Computed values

formula	space group	method	result	experiment
ThOs3P2	P6/mmm, hexagonal	r2SCAN	density 14.79 g/cm³; energy above competing phases 196 meV/atom; cohesive energy 6.72 eV/atom; states at Fermi level 0.38 per eV per atom	-
LiMnO2	I41/amd	r²SCAN+U	volume 8.9 Å³ per atom	LiMnO2 (Pmmn): volume 9.23 Å³/atom (diffraction)